DFT results

L10 AgAu (space group P4/mmm, tetragonal) by vdW-DF-C09 => Voigt–Reuss–Hill shear modulus 35.13 GPa, Young's modulus E in the Hill approximation 97.34 GPa, intraband plasma frequency ω_p (isotropic average) 8.684 eV, ab-plane unscreened plasma frequency 8.793 eV, c-axis Drude plasma frequency 8.461 eV, mean ρ_0 × λ over crystal directions 9.077 10⁻¹⁶ Ω m²; vs lab value: Au0.5Ag0.5 (alloy, Fm-3m): plasma energy 9.02 eV (film, Drude term of a Drude plus two-critical-point model)
CsKH6HfO6 (space group R3, rhombohedral) by SevenNet-0 (machine-learned potential) => Voigt–Reuss–Hill shear modulus 8.38 GPa, Young's modulus E in the Hill approximation 22.95 GPa, elastic stiffness coefficient c11 40.34 GPa, elastic stiffness coefficient c12 16.25 GPa, elastic stiffness coefficient c13 29.27 GPa, elastic stiffness coefficient c33 41.85 GPa